Simulation summary

With hybrid DFT (HSE06), we obtain for dititanium carbide [P-3m1, no. 164] (remark: doubtful: it includes the strain energy of another functional's geometry) a formation energy per atom of -0.75 eV atom⁻¹.
Calculations on an In atom occupying a Tl lattice site (next to 3 S) in Tl3SCl [C2/m, no. 12] (site fraction 1/18) with rMS-RPBEl (remark: doubtful: it includes the strain energy of another functional's geometry) yield a substitution energy E_sub of 0.04 eV.
Calculations on Fe2PtCo5Ni intermetallic [Cm, no. 8] with MACE-MPA-0 (machine-learned potential) yield an atomic volume of 11.8 Å3/atom.
Calculations on a (10-10) slab of nickel rhodium fluoride (NiRhF6) [R-3, no. 148] (5.7 Å thick film) with HSE12s yield a theoretical band gap Eg of 2.91 eV.
Calculations on Ge substituting for Si (next to 4 Hf, 4 Nb and 1 Zr) in HfZrNb2Si2 [I4mm] (1 in 10) with MACE-MPA-0 (machine-learned potential) yield a substitution energy E_sub of 0.21 eV.
With SOGGA, we obtain for a neutral Zn antisite on the Ir site in zinc iridium fluoride (ZnIrF6) [R-3, no. 148] (calculated in a cell of 32 atoms) a theoretical largest gap near EF of 1.865 eV and a theoretical HOMO-LUMO gap of 0.000 eV.
With DFT (r2SCAN), we obtain for a neutral Sn vacancy in Ba3Zn2Sn2 intermetallic [C2/m, no. 12] (calculated in a cell of 28 atoms) an electronic density of states near the Fermi level (within about 0.4 eV) of 0.587 states/eV per atom.
With DFT (r2SCAN), we obtain for beryllium mercury zinc sulfide (BeHgZn2S4) [R3m, no. 160] an electron effective mass m* of 0.20 m_e.
With DFT (LDA), we obtain for a Mo atom occupying a Bi lattice site in tetradymite-type Bi2Se2Te (site fraction 1/14) a total spin moment ms of the cell of 3.001 μB and a maximum spin magnetic moment on a single atom of 2.113 μB.
With hybrid DFT (HSE06), we obtain for a (0 0 1) slab of Pd13Sn2 intermetallic [P-1, no. 2] (15.4 Å thick film) a theoretical band gap Eg of 0.00 eV.
Calculations on palladium telluride (Pd2Te3) [C2/m, no. 12] with DFT-PBEsol yield a unit-cell parameter a of 6.977 angstrom, a cell parameter along the b axis of 4.028 angstrom, a cell parameter along the c axis of 16.55 angstrom, a crystallographic density Dx of 8.585 g/cm3, a mean distance to the closest neighbouring atom of 2.657 angstrom and an average bond length from Pd to its 6 closest atoms of 2.669 angstrom.
Calculations on an In atom occupying a Sn lattice site in tin mercury selenide (SnHg3Se4) [I-42m, no. 121] (site fraction 1/4) with DFT-PBEsol yield a substitution energy E_sub of -0.54 eV.
In experiments on GeBi4Te7 (P-3m1), the band gap is 0.17 eV (layered, alternating Bi2Te3 quintuple and GeBi2Te4 septuple layers, PbBi4Te7 type, single crystal, 23 K, ARPES). Calculations on GeBi4Te7 [P-3m1, no. 164] with DFT-PBEsol yield a theoretical largest gap near EF of 0.304 eV and a theoretical HOMO-LUMO gap of 0.304 eV.
Calculations on a (1 0 0) slab of tin zinc antimonide (SnZn2Sb2) [I4cm, no. 108] (12.5 Å thick film) with DFT-PBEsol yield an electronic density of states near the Fermi level (within about 0.2 eV) of 0.327 states/eV per atom.
With OFR2, we obtain for a neutral Ti vacancy (site 4 of 4) in Ti9ZnIn2 [P4/mmm] (24-atom cell, from the pure elements) (remark: doubtful: it includes the strain energy of another functional's geometry) a ΔEf of 2.09 eV.
With vdW-DF, we obtain for NbRuAu intermetallic [Cmcm, no. 63] (remark: doubtful: it includes the strain energy of another functional's geometry) a formation energy per atom of -0.10 eV atom⁻¹.
With vdW-DF-cx, we obtain for Zr2PdAu3 intermetallic [P4mm, no. 99] an electronic density of states near the Fermi level (within about 0.4 eV) of 0.436 states/eV per atom.
With HISS+SOC, we obtain for a Tl atom occupying an In lattice site in sodium calcium indium phosphide (Na3Ca3InP4) [P63mc, no. 186] (site fraction 1/4) a theoretical largest gap near EF of 1.751 eV and a theoretical HOMO-LUMO gap of 1.751 eV.
With DFT (r2SCAN), we obtain for HgGe2S2 [R-3m, no. 166] an electron effective mass m* of 0.30 m_e.
With MVS, we obtain for a (1 1 0) slab of zirconium gold boride (Zr2AuB2) [Cmmm, no. 65] (9.1 Å thick film) an electronic density of states near the Fermi level (within about 0.2 eV) of 0.587 states/eV per atom.
Calculations on PtBi2Se [R-3m] with SevenNet-0 (machine-learned potential) (remark: doubtful: it relaxed to a cell whose proportions differ from the given one's by over 8%) yield a lowest Γ-point phonon frequency excluding acoustic modes (imaginary reported as negative) of 16.98 1/cm.
With SevenNet-l3i5+D3(BJ) (machine-learned potential), we obtain for a neutral Hg-on-Se antisite (next to 1 Mg and 3 Zn) in MgHgZnSe3 [P3m1] (24-atom cell, from the pure elements) a ΔEf of 2.63 eV.
With vdW-DF2, we obtain for the (1 1 0) L21 TiCo2Si surface (4.0 Å thick film) (remark: doubtful: it includes the strain energy of another functional's geometry) a surface energy σ of 1.41 J/m².
Calculations on the (100) surface of YFeF6 [C2/m] (7.9 Å film) with DFT-PBEsol yield a surface energy σ of 0.87 J/m².